[r2SCAN0] DGG (Ia-3d): optical dielectric constant = 3.52
[r2SCAN+rVV10 with independent particles and HSE06's gap] alpha-tin(II) sulfide, using the r2SCAN-rVV10 relaxed structure: optical dielectric constant = 12.2 [expt.: electronic permittivity 19 (single crystal, along b, 300 K, oscillator fit to polarised far-infrared reflectivity)]